Simulation summary

- Si2GeO6 (space group C2), +1.6% (010) biaxial strain: MACE-MPA-0 (machine-learned potential) softest optical mode frequency at q = 0 (negative if unstable) 105.9 cm^-1
- InPd6Au (space group P4/mmm): SevenNet-0 (machine-learned potential) average volume per atom 16 A^3/atom
- NiCu3Al4 (space group P4/mmm): PET-OMat-S (machine-learned potential) G_H 31.76 GPa, aggregate Young's modulus Y (VRH) 87.94 GPa, single-crystal elastic constant C11 146.9 GPa, single-crystal elastic constant C12 122.6 GPa, single-crystal elastic constant C13 122.8 GPa, single-crystal elastic constant C33 125.7 GPa
- ordered WS0.5Se1.5 (space group Pmn21), -1.5% (001) biaxial strain: MACE-MPA-0+D3(BJ) (machine-learned potential) strain energy E_s 6.636 meV per atom, average in-plane stress (σ_xx + σ_yy)/2 (tensile > 0) -3.572 GPa
- InSe (space group I4/mcm): DFT (PBEsol) average volume per atom 26 A^3/atom
- cubic CsPbBr3, at 1 GPa: PET-OMat-S (machine-learned potential) average volume per atom 41 A^3/atom [expt.: CsPbBr3 (Pm-3m) at ambient pressure: volume = 40.45 Å³/atom (diffraction)]
- zinc-blende AlP, +0.8% (001) biaxial strain: PBEsol+D3(BJ) calculated band gap E_g 1.3 eV [expt.: unstrained AlP (zincblende, F-43m): band gap = 2.45 eV (298 K, indirect)]
- RbLiPb2Cl6 (space group P4/mmm): DFT (PBE) calculated lowest direct bandgap 1.637 eV